Calculated properties

When TiNb2C2 (No. 71) is calculated with AM05, the mean density of states in a window of roughly ±0.2 eV centred on EF is 0.473 states/eV per atom.

When MoWSi4 (No. 65) is calculated with r2SCAN, the mean density of states in a window of roughly ±0.2 eV centred on EF is 0.069 states/eV per atom.

When Ti3Mo2Pt (No. 123) (4 GPa) is calculated with TM, the average volume per atom is 15.3 Å3/atom.

When In2GaAlP3Sb (No. 8) is calculated with r2SCAN, the average volume per atom is 25.0 Å3/atom.

When B2 ScPd is calculated with WC, the mean density of states in a window of roughly ±0.4 eV centred on EF is 0.717 states/eV per atom.

We ran r2SCAN on Zn4S2SeTe (No. 6) (uniaxial strain ∥ [100]: -1.6%) and found that its low-frequency dielectric constant is 9.3.

When B-type Sc2O3 (No. 12) (uniaxial strain ∥ [001]: -1.5%) is calculated with PBEsol (remark: without LO-TO splitting), the top zone-centre optical mode is 684 cm-1. In the lab, unstrained Sc2O3 (Ia-3) shows a highest zone-centre phonon of 669 cm⁻¹ (powder, Raman).

When MgHgS2 (No. 160) is calculated with PBEsol, the lowest zone-center optical phonon frequency (negative if imaginary) is 43.25 cm-1.

We ran r²SCAN+D3(BJ) on N2S3O2 (No. 15) and found that its unit-cell edge length a is 16.38 Å, its lattice constant b is 4.523 Å, its unit cell dimension c is 6.433 Å, its D_calc is 2.193 g/cm³, its mean nearest-neighbour distance is 1.514 Å and its lattice parameter β (conventional cell) is 97.13 deg. As measured, N2S3O2 (C2/c) has a = 16.329, b = 4.518 Å (X-ray structure determination, on the paper's own axes).

We ran PBEsol+D3(BJ)-ATM on RbKLi2Se2 (No. 99) and found that its computed Eg (direct) is 2.733 eV.

When W2PtNi (Pmm2) is calculated with optB88-vdW, the mean density of states in a window of roughly ±0.2 eV centred on EF is 0.717 states/eV per atom and the average vF is 3.674 10⁵ m/s.

We ran LDA on Ca3MgO4 (Cmmm) and found that its computed Eg (direct) is 3.816 eV.

We ran PBEsol on BaCdB2O5 (C2) (remark: without LO-TO splitting) and found that its top zone-centre optical mode is 1307 cm-1.

We ran r2SCAN on YSc3S8 (No. 1) and found that its relative permittivity εr (electronic contribution, averaged over directions) is 7.548 and its isotropically averaged refractive index n(λ → ∞) is 2.747.

When L12 ZrPt3 ((001)-plane biaxial strain: -0.75%) is calculated with HSE06, the lowest zone-center optical phonon frequency (negative if imaginary) is 113.4 cm-1.

When Sn5SSe3Te (No. 160) is calculated with SevenNet-l3i5 (machine-learned potential), the incompressibility is 35 GPa.

We ran HSE06+BSE on wurtzite-derived Mg2PN3 and found that its binding energy of the lowest Q = 0 exciton is 0.743 eV, its energy of the first bright exciton is 5.316 eV and its real part of the complex refractive index at 589 nm with excitonic effects is 2.068.

When In2B2P3Sb (No. 160) is calculated with r2SCAN (remark: without LO-TO splitting), the top zone-centre optical mode is 742 cm-1.

When BeMg3Te4 (No. 215) is calculated with PBEsol, the Γ-point frequency of the computational cell's topmost phonon branch is 409.7 cm-1.

We ran r2SCAN on Sr4SeTe3 (No. 65) and found that its lowest zone-center optical phonon frequency (negative if imaginary) is 53.57 cm-1.

We ran BLYP on VSe (No. 194) (remark: not the ground state; without LO-TO splitting) and found that its top zone-centre optical mode is 228 cm-1.

We ran PBEsol on SrMgSi3 (No. 119) and found that its E_form is -0.20 eV/atom.

When RbKPdBr4 (No. 47) (applied [001]–[100] shear of +3.38%) is calculated with r2SCAN, the energy difference ΔE with respect to the unstrained lattice is 0.856 meV atom⁻¹ and the shearing stress is 0.227 GPa.

We ran r2SCAN on AuGaSiSe4 (No. 82) and found that its lowest zone-center optical phonon frequency (negative if imaginary) is 23.32 cm-1, its relative permittivity εr (electronic contribution, averaged over directions) is 7.904 and its isotropically averaged refractive index n(λ → ∞) is 2.812.

We ran HSE06 on Zr2AuGa (No. 139) and found that its mean density of states in a window of roughly ±0.2 eV centred on EF is 0.689 states/eV per atom and its average vF is 4.750 10⁵ m/s.

When Bi4As2Se3 (No. 164) (uniaxial strain ∥ [1-100]: -2%) is calculated with B3LYP (remark: doubtful: the k-points may have missed a band edge, or a crossing of bands), the computed band-gap energy is 1.19 eV.

When stannite-type Cu2CdSnTe4 is calculated with r²SCAN+rVV10, the average volume per atom is 29.7 Å3/atom.

We ran PBEsol on HfSeH2 (No. 31) (+2% strain along [100], no Poisson relaxation) (remark: without LO-TO splitting) and found that its top zone-centre optical mode is 1348 cm-1.

We ran PBEsol on Mg3BN3 (No. 123) (relaxed from Pmmm) and found that its E_form is -0.87 eV/atom.

When NbW3Al4 (No. 6) is calculated with r2SCAN (remark: without LO-TO splitting), the top zone-centre optical mode is 358 cm-1.

When AuIn2SnBi (P3m1) is calculated with HSE06, the E_form is -0.02 eV/atom.

We ran r2SCAN on TiMoSi3C5 (No. 156) ((0001)-plane biaxial strain: +1%) and found that its computed band-gap energy is 0.00 eV.